Computed values

crystal; symmetry; case; theory; remark; result; experiment
tetragonal Al1 As3 Ni12; P4/mmm; Co incorporated on the Ni sublattice (Co_Ni) (site 3 of 5), Co doping level: 8.33%; r2SCAN meta-GGA; -; "density of states within about 0.4 eV of the Fermi level 0.677 states/eV per atom; spin polarisation near the Fermi level -0.30 %; net spin moment of the cell 2.224 μB; largest spin moment on one atom 1.318 μB"; -
rhabdophane-type lanthanum orthophosphate; -; neutral interstitial Cu (Cu_i), 36-atom supercell, referenced to the pure elements; HSE06 hybrid DFT; -; formation energy 3.1 eV; -
hexagonal Ga1 Mg2; P-62m; -; PET-OMAD-S (machine-learned potential); -; volume 20 Å³/atom; Ga1 Mg2 (P-62c): volume = 20.15 Å³/atom (diffraction)
MgSn2HgTe4; P2/m; neutral Hg vacancy, 32-atom cell; r2SCAN meta-GGA; -; "mean outward shift of the defect site's first shell of neighbours 0.019 Å; largest shift of a host atom 0.115 Å"; -
tetragonal Hf3 Ir12 Ti1; P4/mmm; neutral vacancy on the Hf sublattice (V_Hf) (site 1 of 2), 32-atom supercell, referenced to the pure elements; r2SCAN meta-GGA; -; formation energy 6.3 eV; -
monoclinic Ga3 La1 Zn1; P21/m; (001)-oriented surface, 22.8 Å thick layer; PET-OMat-S (machine-learned potential); -; surface energy 0.7 J/m2; -
FeSn2; I4/mcm; Rh substituting for Fe, 1 in 8; DFT (PBEsol); not the ground state; substitution energy -1.1 eV; -
BaSr2Al2SnO9; P-3m1; -; MACE-MPA-0 (machine-learned potential); -; elastic Debye temperature 512.0 K; -
monoclinic Fe5 Rh1; C2/m; (100)-oriented surface, 17.2 Å thick layer; r2SCAN+rVV10; -; work function 3.8 eV; -
trigonal Ge6 Pb1 Si5; P3m1; Bi incorporated on the Ge sublattice (Bi_Ge) (site 2 of 6), 1-in-18 replacement; DFT (PBEsol); -; density of states within about 0.4 eV of the Fermi level 0.276 states/eV per atom; -
trigonal Hf2 O9 Pb3 Sn1; P3m1; Au incorporated on the Pb sublattice (Au_Pb) (site 3 of 3), 1-in-9 replacement; r2SCAN+rVV10; -; substitution energy 4.5 eV; -
tetragonal Ag1 Co2 Ni1; P4/mmm; Zn incorporated on the Ni sublattice (Zn_Ni), 1-in-8 replacement; DFT (PBEsol); -; substitution energy -0.3 eV; -